Calculated properties

According to r2SCAN, Cs1 N5 Y2 Zr2 [R-3m, rhombohedral] has a magnetization M of 0.00 Bohr magnetons per atom.
According to r2SCAN+rVV10, Ba3 Pb1 Se4 [Pm-3m, cubic] has a V/N of 34.3 Å³/atom.
At the r2SCAN level, Re1 W3 Zr2 [P4_332, cubic] shows a bulk modulus K of 234 GPa.
At the r2SCAN+rVV10 level, Li1 S1 Sb1 Se1 [Pnma, orthorhombic] shows a formation energy from the elements of -0.74 eV/atom.
At the r2SCAN level, Co5Al3 [P4/mmm] shows a calculated density of 6.85 g cm⁻³, a decomposition energy (negative if stable) of 40 meV/atom, an atomisation energy per atom of 4.65 eV/atom and a DOS at EF of 0.33 per eV per atom.
At the r2SCAN level, Ba3 O12 Pb1 Sn4 [P4mm, tetragonal] shows a magnetization M of 0.00 Bohr magnetons per atom.
According to r2SCAN, B1 Na1 O4 Si1 [Pca2_1, orthorhombic] has a calculated density of 2.81 g cm⁻³, a decomposition energy (negative if stable) of 63 meV/atom and an atomisation energy per atom of 5.99 eV/atom.
According to r2SCAN, NbO [Pm-3m] has a calculated energy band gap of 0.00 eV. Experiment gives it a band gap of 0 eV (a metal, no gap).
According to r2SCAN, a Ca7 F48 Li1 Mg16(2 0 1) slab [C2, monoclinic] has a γ_surf of 0.55 J/m2.
At the r2SCAN level, Au2 Ti1 [I4/mmm, tetragonal] shows a calculated density of 14.49 g cm⁻³, a decomposition energy (negative if stable) of 5 meV/atom, an atomisation energy per atom of 4.33 eV/atom and a DOS at EF of 0.41 per eV per atom.
At the r2SCAN+rVV10 level, As3 Os1 Pt3 Sb3 Te2 [P1, triclinic] shows a calculated density of 10.76 g cm⁻³, an atomisation energy per atom of 4.48 eV/atom and a DOS at EF of 0.057 per eV per atom.
At the derived from HSE06, and from the study of doping limits (r2SCAN+rVV10, against HSE06's band edges) level, Al1 Ca1 Tb1 Te4 [Pnma, orthorhombic] shows a Fermi energy range ΔEF between the two doping limits of 0.55 eV.
At the r2SCAN+D4 level, Hf2 S6 Ti1 [P-3m1, trigonal] shows a calculated density of 5.07 g cm⁻³ and a decomposition energy (negative if stable) of 20 meV/atom.
At the r2SCAN+rVV10 level, a neutral vacant tellurium site in As3 Ba4 In1 Te1 [Pbam, orthorhombic] shows a total magnetic moment change ΔM upon vacancy formation of 0.92 μ_B.
At the HSE06 level, CdZnSb2 [P212121] shows a calculated direct band gap of 0.75 eV and a calculated band-gap energy (incl. SOC) of 0.42 eV.
At the r2SCAN level, Zr2TlC MAX phase shows a calculated density of 8.92 g cm⁻³, a decomposition energy (negative if stable) of -64 meV/atom, an atomisation energy per atom of 6.02 eV/atom and a DOS at EF of 0.28 per eV per atom. Measurements on it find a density of 9.17 g/cm³ (M2AX (211 MAX phase), theoretical density from lattice parameters).
According to r2SCAN, an Ir1 Pb2 Pd4 Ta1(0 0 1) slab [I4/mmm, tetragonal] has a γ_surf of 0.22 J/m2.
According to r2SCAN+U, manganotapiolite (MnTa2O6) has a formation energy from the elements of -2.99 eV/atom.
At the r2SCAN+rVV10 level, a Cl2 Cs4 Pd1 Te2(1 1 0) slab [Cmmm, orthorhombic] shows a γ_surf of 0.30 J/m2.
At the r2SCAN level, a Li2 S6 Sn1 Zn3(1 0 2) slab [P-42_1m, tetragonal] shows a γ_surf of 0.51 J/m2.
At the r2SCAN+rVV10 level, Ga1 Mg2 Na1 Te4 [C2/m, monoclinic] shows a magnetization M of 0.00 Bohr magnetons per atom.
According to r2SCAN, ThCo3 [R-3m] (remark: the magnetic order is undecided) has a magnetization M of 0.83 Bohr magnetons per atom.
At the r2SCAN+rVV10 level, Nb1 Pt2 [Immm, orthorhombic] shows a modulus of elasticity in shear of 120 GPa and a modulus of elasticity of 314 GPa.
At the r2SCAN, Reuss's bound at 300 K level, Mo3Au2N2 [P63/mmc] shows a r2SCAN Reuss-averaged bulk modulus at 300 K of 233.1 GPa.
At the PBEsol level, NbTc2Si [P42/n] shows a bulk modulus K of 246 GPa.
At the r2SCAN level, Bi2 O9 Si3 [P6_3/m, hexagonal] shows a modulus of elasticity in shear of 46 GPa and a modulus of elasticity of 109 GPa.
At the r2SCAN+rVV10 level, ordered HgTe0.25Se0.25S0.5 [I-42m, tetragonal] shows a formation energy from the elements of -0.18 eV/atom.
According to HSE06+D3, Bi1 Lu1 O4 [P4/nbm, tetragonal] has a calculated energy band gap of 2.40 eV.
At the r2SCAN level, an Al2 Cu1 N4 P1(0 1 0) slab [Pmn2_1, orthorhombic] shows a γ_surf of 2.09 J/m2.
According to r2SCAN, a Mg2 Ni3 Pt1(01-12) slab [R-3m, rhombohedral] has a γ_surf of 1.74 J/m2.
According to r2SCAN, Sc2ZrWReOs3 [Pmm2] has a calculated density of 14.26 g cm⁻³, an atomisation energy per atom of 7.07 eV/atom and a DOS at EF of 0.41 per eV per atom.
According to r2SCAN, Hf2 N3 O2 Ta1 [Cmcm, orthorhombic] has a magnetization M of 0.00 Bohr magnetons per atom.